Compound  Symmetry  Theory  Remark  Result  lab value
S4 Tl3 V1  I-43m, #217  HSE06  -  calculated min. direct gap 2.73 eV  band gap 1.8 eV
C3 Nb2 Tl2 Zr2  P-3m1, #164  r2SCAN+rVV10  -  mean atomic volume 15.9 A^3/atom  -
cubic antiperovskite Ca3AuN  -  PBE  -  mean atomic volume 22.6 A^3/atom  volume 22.42 Å³/atom (diffraction)
Rb26Si6O25  R-3  a learned potential, on a structure that the potential relaxed and DFT didn't  -  mean atomic volume of the structure optimised with a machine-learned potential and not with DFT 21.44 A^3/atom; energy of formation ΔE_f from a machine-learned interatomic potential at the geometry optimized with that potential rather than DFT -2.134 eV atom⁻¹; energy relative to competing phases from a machine-learning potential, on a geometry optimized with the potential but not with DFT 51 meV per atom  -
B2 Cs1 Pt2  I4/mmm, #139  r2SCAN+rVV10  -  magnetic moment 0.00 μB per atom  -
TlBiO2  P21/m  r2SCAN+rVV10  -  enthalpy of formation -1.07 eV atom⁻¹  -
Ge:Ga ([Ga] = 10^19.95 cm⁻³) grown at 800 °C  -  VASP (PBEsol with hybrid band edges)  in holes, at the solubility limit  log10 doping limit (cm⁻³) 20.58  -
CH3|Ge1Si1|H at −0.48% strain with 20×10¹² electrons per cm²  -  Ours   (LDA, charged gate)  -  gate voltage 3.14 V; capacitive effective thickness 1.61 nm  -
As2 Ca1 Zn2  P-3m1, #164  HSE06  -  calculated band gap 1.30 eV  -
Ba1 P1 Pt1  P-6m2, #187  r2SCAN  -  enthalpy of formation -1.19 eV atom⁻¹  -
Ir1 Mn1 Si1 Ti1  F-43m, #216  r2SCAN  -  enthalpy of formation -0.74 eV atom⁻¹  -
Cl6 Li2 Ti1  C2/m, #12  vdW-DF-cx  -  magnetic moment 0.00 μB per atom  -